With r²SCAN+rVV10, we obtain for potassium holmium fluoride (K2HoF5) in Pnma, no. 62 a G-modulus of 25 GPa and a Young modulus of 63 GPa.
Calculations on the (111) surface plane of indium aluminum oxide (In3AlO6) in Ia-3, no. 206 with r2SCAN meta-GGA yield an ionization potential (semilocal DFT) of 6.73 eV and a semilocal electron affinity χ = E_vac − EC of 4.54 eV.
Measurements on CuAu (phase not stated) find a formation enthalpy of -0.0967 eV/atom (298.15 K). With revTPSS, we obtain for CuAu II a formation energy per atom of 0.0 eV/atom.
With the study of a defect (r²SCAN+rVV10, against HSE06's band edges), we obtain for Mo at the Ta position (MoTa) in tantalum tungsten oxide (Ta2W2O11) in R-3m, no. 166 an energy of formation of the defect with the Fermi energy at the gap centre, in the growth limit that favours it of -0.43 eV.
With DFT (PBEsol), we obtain for titanium gallium carbide (TiGa4C4) in P-3m1, no. 164 a density of 5.95 g cm⁻³, an energy relative to competing phases of 446 meV/atom and a density of states at the Fermi level of 0.15 per eV per atom.
Calculations on Gd3N2Se in P-3m1, no. 164 with r2SCAN meta-GGA yield a density of 8.84 g cm⁻³, an energy relative to competing phases of 19 meV/atom, an E_coh of 5.87 eV/atom and a density of states at the Fermi level of 0.22 per eV per atom.
With r2SCAN meta-GGA, we obtain for Ca2PtIrO6 in C2/m a density of 8.23 g cm⁻³, an energy relative to competing phases of 5 meV/atom and an E_coh of 5.25 eV/atom.
Calculations on the (-111) surface plane of PbCuAsO4 in P-1, no. 2 with r²SCAN+rVV10 yield a specific surface energy of 0.5 J m-2.
With r2SCAN meta-GGA, we obtain for Hf5Sn3B in P63/mcm a volume of 20 Å3/atom.
With r²SCANh, we obtain for calcium titanium tungsten nitride (Ca32Ti7WN32) in P1, no. 1 (remark: the magnetic order is undecided) a net magnetization of 0.0 Bohr magnetons per atom.
With the study of a defect in HSE06 (with r²SCAN's lattice and size correction), we obtain for an interstitial Li atom (Li_i) in scheelite-type ScVO4 a HSE06 donor ionization energy of 1.36 eV and a deepest defect transition level measured from the nearer of the VBM and CBM (HSE06) of 1.36 eV.
In the lab, Ag3AsS4 (Pmn21) shows a volume of 22.33 Å³/atom (diffraction). With r2SCAN meta-GGA, we obtain for Ag3AsS4 in Pmn21, no. 31 a volume of 23 Å3/atom.